First-principles data

| crystal | symmetry | theory | result | experiment |
|---|---|---|---|---|
| beta-SrSi$_{2}$ | - | r2SCAN | V/N 22.8 Å^3/atom | volume = 22.63 Å³/atom (diffraction) |
| HfTeSe | P$\bar{3}$m1 | optB88-vdW | density of states within about 0.4 eV of the Fermi energy 0.171 states/eV per atom | - |